First-principles data

formula; symmetry; system; lab value; functional; remark; result
NiAs-type NiTe; -; -3% [0001] uniaxial strain; -; LDA; -; computed band-gap energy 0.00 eV
ordered Hf₀.₅Zr₀.₅S₁.₅Se₀.₅; P3m1; biaxially strained by +3.6% in the (0001) plane; -; optB88-vdW; -; "E(ε) − E(0) 27.58 meV/atom; mean in-plane stress σ∥ (positive = tensile) 5.014 GPa"
MgSiN2; P3m1; -; MgSiN2 (Pna21): shear modulus 113 GPa (powder), Young's modulus 281 GPa (ceramic); SevenNet-l3i5 (machine-learned potential); -; "GH 66.87 GPa; polycrystalline Young's modulus (Hill) 176.1 GPa; elastic tensor component C11 292.1 GPa; elastic tensor component C12 145.1 GPa; elastic tensor component C13 76.84 GPa; elastic tensor component C33 271.2 GPa"
La₂FeAlO₆ (lanthanum iron aluminum oxide); Fm3̄m; -; -; MACE-MPA-0 (machine-learned potential); -; average volume per atom 11.6 A^3/atom
Ti2CoCu; P4/mmm; +2% biaxial strain in the (100) plane; -; PBE; -; average volume per atom 14.1 A^3/atom
YSc₄InN₆ (yttrium scandium indium nitride); Cm; -; -; PBEsol; doubtful; low-frequency dielectric constant 56.5
Co₂CCl₂; P3̄m1; -; -; HSEsol; -; computed band-gap energy 0.00 eV
ordered AlSb₀.₂₅As₀.₇₅; P4̄3m; -; -; PET-MAD-S 1.6+D3(BJ) (machine-learned potential); -; lowest Γ-point phonon frequency excluding acoustic modes (imaginary reported as negative) 84.33 cm-1
Cs₂SnCdI₆ (cesium tin cadmium iodide); P4/m; -; -; PBE; -; electron effective mass m* 0.36 m₀
FePtAuNi intermetallic; Pmmm; -; -; PBE; not the ground state; formation energy -0.03 eV/atom
In₃Sn intermetallic; C2/m; -; -; r2SCAN; without LO-TO splitting; maximum zone-center phonon frequency (no LO-TO splitting) 103 cm-1
Ta₄NbWCN₅; Pm; +0.75% [010] uniaxial strain; -; SevenNet-0 (machine-learned potential); -; average volume per atom 11.5 A^3/atom
ordered WTe₁.₅S₀.₅; -; nanosheet, +1.5% in-plane biaxial strain; -; rVV10; doubtful; conduction band minimum below the vacuum level 4.09 eV
BaLiTeF; P4/nmm; biaxially strained by -2.4% in the (110) plane; -; PET-MAD-S 1.6 (machine-learned potential); -; "E(ε) − E(0) 5.924 meV/atom; mean in-plane stress σ∥ (positive = tensile) -1.657 GPa"
Mg2CdZnS4; P4mm; -; -; PBEsol; -; average volume per atom 17.7 A^3/atom
SiO₂; C222₁; -; SiO2 (phase not stated): band gap 9.0 eV (indirect); HSE06@PBE; -; computed band-gap energy 7.54 eV
ordered CdS₀.₂₅Se₀.₇₅; Cm; -; -; Stillinger-Weber (force field); -; average volume per atom 26.9 A^3/atom
NiCl₂ (nickel chloride); -; nanosheet, +2.4% in-plane biaxial strain; -; PBEsol; -; ionisation energy 6.49 eV
TiS₂ (titanium sulfide); -; nanosheet; -; PBE; -; lowest Γ-point phonon frequency excluding acoustic modes (imaginary reported as negative) 128.8 cm-1
WPtSe4; P2/m; -; -; r²SCAN+rVV10; -; "lattice parameter along the a axis 5.687 Å; lattice parameter b 3.545 Å; unit-cell edge length c 6.491 Å; calculated density 8.820 g/cm³; mean NN distance 2.527 Å; interaxial angle β in the conventional cell 91.60 deg"
ZrZn₃ intermetallic; Pm3̄m; -; -; SevenNet-0 (machine-learned potential); -; average volume per atom 16.8 A^3/atom
IrPdNi₂Si₄ (iridium palladium nickel silicide); Pm; -; -; BLYP; -; average volume per atom 14.5 A^3/atom
RuIrCo₂ intermetallic; C2/m; -; -; r2SCAN; -; magnetic moment per atom 1.34 Bohr magnetons per atom
Hf₂TiN₂ (hafnium titanium nitride); R3m; -; -; SevenNet-0 (machine-learned potential); -; average volume per atom 13.3 A^3/atom
YScO3; P3m1; -; -; PBEsol; -; average volume per atom 12.1 A^3/atom
Mn₂ReCSn; P4/mmm; -; -; PBEsol; -; formation energy 0.08 eV/atom
ordered Li₀.₅K₀.₅TaO₃; R3; -; -; PBE; -; formation energy -2.65 eV/atom
SnZnO2; Cm; -; -; r²SCAN+D3(BJ); doubtful: it includes the strain energy of another functional's geometry; formation energy -1.49 eV/atom
ordered Al₀.₁₂₅In₀.₁₂₅Ga₀.₇₅Sb; F4̄3m; -; -; PET-MAD-S 1.6 (machine-learned potential); -; average volume per atom 29.7 A^3/atom
LiSbCr₄O₈; Imm2; -; -; PW91; -; average volume per atom 11.4 A^3/atom
hexagonal-diamond Ge; -; +0.5% [112̄0] uniaxial strain; unstrained Ge (Fd-3m): volume 22.63 Å³/atom (diffraction); revPBE; -; average volume per atom 24.7 A^3/atom
K2MgH4; I4/mmm; -; -; PBE0@PBE; -; computed minimum direct band gap 5.689 eV